Simulation summary

compound, symmetry, case, functional, remark, result, experiment
Re-Pd compound RePd8, I4/mmm, -, DFT (r2SCAN), without LO-TO splitting, highest zone-center phonon 217 cm⁻¹, -
ZnAl2Se4 (zinc aluminum selenide), I-42m, ε_biax = -1% in the (110) plane, DFT (PBEsol), -, computed smallest direct gap 1.963 eV, "unstrained ZnAl2Se4 (I-4): band gap = 3.52 eV (13 K, optical energy gap)"
Al5P2As3, I-4m2, P = 3 GPa, DFT (PBEsol), -, static dielectric constant 10.9, -
In4GaP3Sb2, Imm2, -, hybrid DFT (HSE06), doubtful: it includes the strain energy of another functional's geometry, formation energy -0.25 eV per atom, -
Y2N, R-3m, on the lattice of In2N, PET-MAD-S 1.6 (machine-learned potential), without LO-TO splitting, highest zone-center phonon 446 cm⁻¹, -
SrCoO6Br, P312, uniaxial strain ∥ [0001]: -0.5%, DFT (PBEsol), -, "energy relative to the unstrained cell 0.122 meV/atom; uniaxial stress, positive in tension -0.625 GPa", -
rock-salt InAs, -, ε_biax = -2% in the (001) plane, DFT (PBEsol), -, volume 21.8 Å³ per atom, unstrained InAs (F-43m): volume = 27.79 Å³/atom (diffraction)
Li-Hf-Pd-In compound LiHfPdIn, F-43m, -, DD-RSH-CAM, -, computed smallest direct gap 1.343 eV, -
Pb4SSe2Te, P4/mmm, -, BLYP, -, formation energy -0.61 eV per atom, -
BaCoNiP2 (barium cobalt nickel phosphide), I-4m2, -, SevenNet-l3i5 (machine-learned potential), -, elastic constant C44 29.97 GPa; Poisson's ratio (Hill average) 0.311; longitudinal speed of sound in a polycrystal 4.490 km/s; transverse speed of sound in a polycrystal 2.351 km/s; elastic Debye temperature 297.0 K, -
Ni-Ag-In compound NiAgIn4, P4/mmm, -, LAK, doubtful: it includes the strain energy of another functional's geometry, formation energy -0.03 eV per atom, -
Cu2VTeS3, Cm, ε_biax = -0.75% in the (001) plane, rVV10, -, "density of states within about 0.2 eV of the Fermi level 0.602 states/eV per atom; energy relative to the unstrained cell 0.641 meV/atom; mean in-plane stress, positive in tension -0.609 GPa", -